Calculated properties

TbGdNi₂B₈ (I4/mmm, tetragonal)
functional: PBE+U
lattice constant a: 7.560 Å
lattice constant c: 8.543 Å

Ag₂PdSn (P3m1, trigonal)
functional: DFT-r2SCAN
density: 9.831 g/cm³
mean distance to the nearest neighbour: 2.782 Å
lattice constant a: 3.105 Å
lattice constant c: 8.917 Å
mean distance from the Pd site to its 12 nearest neighbours: 2.940 Å

SrBiFeMnO₆ (R3, rhombohedral), -1.5% uniaxial deformation along [0001]
functional: DFT-PBE
mean transverse strain: 0.337 %

Pb₃CdSe₂Te₂ (R3m, rhombohedral), under +2.25% shear between [11-20] and [1-100]
functional: DFT-PBEsol
theoretical band gap: 0.45 eV

Na₃LiZn₂S₄ (Imm2, orthorhombic), at 20 GPa
functional: DFT (LDA)
volume: 14.2 Å³/atom

CdHgZnTe₃ (Cm, monoclinic)
functional: PW91
remark: doubtful: it includes the strain energy of another functional's geometry
energy of formation: -0.37 eV/atom

WLi (Pmma)
functional: DFT-r2SCAN
density of states within about 0.2 eV of the Fermi level: 0.600 states/eV per atom
mean Fermi velocity: 4.705 10⁵ m/s

CuSbCl2I2 (P3m1)
functional: PBE+D3(BJ)
volume: 27.8 Å³/atom

InSbNi2O6 (R3), -2% biaxial strain in the (0001) plane
functional: DFT-PBEsol
largest spin moment on one atom: 1.361 μB
energy relative to the unstrained cell: 8.121 meV/atom
mean in-plane stress, positive in tension: -5.767 GPa
measured: unstrained InSbNi2O6 (trigonal corundum-related Ni3TeO6 type, R3): ordered moment = 1.89 μB (for Ni, 1.7 K, neutron powder diffraction)

α-Co (P6₃/mmc, hexagonal), at 20 GPa
functional: DFT-PBEsol
remark: without LO-TO splitting
top optical phonon: 329 cm-1

GeBiSbSe4, sheet, -1.2% biaxial strain in its plane
functional: DFT-PBEsol
energy relative to the unstrained cell: 2.070 meV/atom
mean in-plane stress, positive in tension: -1.417 N/m

CrMoC₂ (P4/mmm, tetragonal), in the CrTaC₂ lattice
functional: DFT-PBEsol
density of states within about 0.2 eV of the Fermi level: 0.546 states/eV per atom
mean Fermi velocity: 3.572 10⁵ m/s
spin polarisation near the Fermi level: 14.77 %
shear modulus (Hill average): 144.2 GPa
Young's modulus (Hill average): 361.8 GPa
elastic constant C11: 455.2 GPa

GeSi₂O₆ (C2, monoclinic), +2.4% strain along [100], no Poisson relaxation
functional: PET-OMat-S (machine-learned potential)
energy relative to the unstrained cell: 1.895 meV/atom
uniaxial stress, positive in tension: 1.858 GPa

Hf2W3N5 (P-6m2)
functional: DFT-PBE
density of states within about 0.2 eV of the Fermi level: 0.431 states/eV per atom

Mg₃SSe₂ (Imm2, orthorhombic)
functional: DFT (LDA)
volume: 24.7 Å³/atom

In₆AlP₇ (R3m, rhombohedral)
functional: DFT-PBE
energy of formation: -0.27 eV/atom